{"formula": "Ca3Ir4Ge4", "sg": "Immm", "xc": "r2SCAN", "volume [Å³ per atom]": 20}
{"formula": "trigonal Al2LaGe2", "sg": "P-3m1", "xc": "r2SCAN", "volume [Å³ per atom]": 22, "experimental value": "volume 22.43 Å³/atom (diffraction)"}
{"formula": "tetragonal Rb4SiTe4", "sg": "P42/nmc", "xc": "r2SCAN+rVV10", "volume [Å³ per atom]": 42}
{"formula": "tetragonal Mg2TlKF6", "sg": "P4/mmm", "xc": "r2SCAN", "volume [Å³ per atom]": 13}